{"compound": "Zr3TiN2", "space_group": "Amm2", "system": "(010) surface plane, 15.4-Å-thick slab", "method": "PET-OMat-S (machine-learned potential)", "surface energy [J/m2]": 1.88}
{"compound": "L11 NiCu", "system": "(11-20) surface plane, 7.4-Å-thick slab", "method": "DFT (LDA)", "computed band gap [eV]": 0.00}
{"compound": "ScAu2In", "space_group": "Fm-3m", "method": "PET-MAD-S 1.6 (machine-learned potential)", "volume [Å³/atom]": 19.3, "experiment": "volume 18.73 Å³/atom (diffraction)"}
{"compound": "NbWSe4", "space_group": "P-6m2", "system": "neutral point defect Se_W, 24-atom supercell, elemental reference states", "method": "PBE+D3(BJ)", "defect formation energy [eV]": 4.18}
{"compound": "Ga5P2As3", "space_group": "R3m", "system": "(11-20) surface plane, 8.0-Å-thick slab", "method": "DFT-PBE", "electron affinity [eV]": 3.96}
{"compound": "Pt3Ga7", "space_group": "Im-3m", "system": "point defect Ge_Ga (4-fold site), 1/28 substitution", "method": "DFT-PBEsol", "density of states within about 0.4 eV of the Fermi level [states/eV per atom]": 0.226}
{"compound": "NaPt3B", "space_group": "P6/mmm", "system": "point defect Pd_Pt, 1/18 substitution", "method": "AM05", "remark": "doubtful: it includes the strain energy of another functional's geometry", "substitution energy [eV]": 0.16}
{"compound": "Bi2Pd", "space_group": "I4/mmm", "system": "neutral Bi vacancy, 27-atom cell", "method": "r2SCAN+D3(BJ)", "density of states within about 0.4 eV of the Fermi level [states/eV per atom]": 0.354}
{"compound": "TaW2Mo2C5", "space_group": "P3m1", "method": "DFT-PBEsol", "density of states within about 0.4 eV of the Fermi level [states/eV per atom]": 0.296}
{"compound": "Pb3S2Se", "space_group": "P-3m1", "system": "neutral point defect V_Se, 36-atom supercell, elemental reference states", "method": "DFT-PBE", "remark": "doubtful: it includes the strain energy of another functional's geometry", "defect formation energy [eV]": 1.84}
{"compound": "RuPt", "space_group": "R-3m", "system": "Pd substituting for Ru, under +1% of biaxial strain in the (0001) plane ({111} on the underlying cubic axes), 1 in 16", "method": "DFT-r2SCAN", "remark": "doubtful: it includes the strain energy of another functional's geometry", "substitution energy [eV]": -0.23}
{"compound": "PbSiGe2", "space_group": "R3m", "system": "(11-20) surface, 10.6 Å film", "method": "DFT (LDA)", "density of states within about 0.2 eV of the Fermi level [states/eV per atom]": 0.345}
{"compound": "Ba3TaTi2O9", "space_group": "Cmmm", "system": "neutral point defect V_Ba (site 1 of 2), 30-atom supercell, elemental reference states", "method": "DFT-PBEsol", "defect formation energy [eV]": 4.02}
{"compound": "Hf2N2O", "space_group": "C2/m", "method": "DFT-PBEsol", "lattice constant a [Å]": 13.55, "lattice constant b [Å]": 3.240, "lattice constant c [Å]": 8.126}
{"compound": "Pt6SiGe3", "space_group": "C2/m", "method": "RPBE", "computed band gap [eV]": 0.00}
{"compound": "Sn2GeSi5", "space_group": "Cm", "method": "PET-OMAD-S (machine-learned potential)", "energy of formation [eV/atom]": 0.11}
{"compound": "WGe2", "space_group": "I4/mmm", "system": "(100) surface plane, 11.6-Å-thick slab", "method": "DFT-PBE", "work function [eV]": 4.74}
{"compound": "WMo2VS8", "space_group": "Pmm2", "system": "point defect As_S (next to 1 Mo and 2 W), As doping level: 6.25%", "method": "r2SCAN+D3(BJ)", "lattice constant a [Å]": 3.185, "lattice constant b [Å]": 12.03, "lattice constant c [Å]": 5.522, "mean distance from the doped site to its 3 nearest neighbours [Å]": 2.532, "change in volume per atom [%]": -0.016}
{"compound": "SnO2", "system": "(001) film, about 8 Å thick", "method": "DFT (LDA)", "ionization energy [eV]": 6.79}
{"compound": "Li2TaNbO6", "space_group": "I4mm", "method": "DFT-r2SCAN", "remark": "doubtful", "mean electron mass [m_e]": 0.49}
{"compound": "Li2CuMoWO8", "space_group": "P1", "method": "PET-OMat-S (machine-learned potential)", "transverse speed of sound in a polycrystal [km/s]": 2.860, "elastic Debye temperature [K]": 422.9}
{"compound": "HfZrGe2O8", "space_group": "I-4", "system": "neutral Zr-on-Ge antisite (site 1 of 2), 24-atom cell, from the pure elements", "method": "DFT-PBE", "remark": "doubtful: it includes the strain energy of another functional's geometry", "defect formation energy [eV]": -4.77}
{"compound": "WAl5", "space_group": "P6_322", "system": "(10-10) surface plane, 8.5-Å-thick slab", "method": "DFT-r2SCAN", "work function [eV]": 4.22}
{"compound": "GaB2P3", "space_group": "I-4m2", "system": "point defect Si_P (next to 2 B), 1/15 substitution", "method": "DFT-PBE", "computed gap between filled and empty levels [eV]": 0.000}
{"compound": "CoNiSi2", "space_group": "P2_1", "system": "(001) surface plane, 13.3-Å-thick slab", "method": "DFT-PBEsol", "density of states within about 0.2 eV of the Fermi level [states/eV per atom]": 0.476}
{"compound": "zinc-blende BP", "space_group": "F-43m", "method": "GFN1-xTB (tight binding)", "bulk modulus [GPa]": 163, "experiment": "bulk modulus 173 GPa (zinc blende, elastic measurements)"}
{"compound": "AlIn2Ga3P6", "space_group": "Cm", "method": "r2SCAN+D3(BJ)", "remark": "doubtful: it includes the strain energy of another functional's geometry", "energy of mixing from InGaP2 and AlGaP2 in the Cm structure [meV/atom]": 1.129}
{"compound": "Al2CO", "space_group": "R3m", "system": "(11-20) surface, 8.1 Å film", "method": "DFT-PBEsol", "ionization energy [eV]": 4.90}
{"compound": "WMo3S4Se4", "space_group": "P3m1", "system": "neutral point defect V_S (site 3 of 4), 36-atom supercell", "method": "DFT-PBEsol", "computed gap between filled and empty levels [eV]": 0.074}
{"compound": "beta-Si3N4", "system": "(0001) surface plane, 7.3-Å-thick slab", "method": "PBE+D3(BJ)", "electron affinity [eV]": 3.82, "experiment": "Si3N4 (amorphous): electron affinity 2.1 eV"}
{"compound": "TiO2", "system": "thin (001)-oriented layer, about 9 Å thick, with sulfur in place of the outermost oxygen", "method": "DFT-PBE", "ionization energy [eV]": 7.17}
{"compound": "YSc4N5", "space_group": "I4/m", "system": "(001) surface plane, 4.6-Å-thick slab", "method": "DFT-r2SCAN", "electron affinity [eV]": 2.31}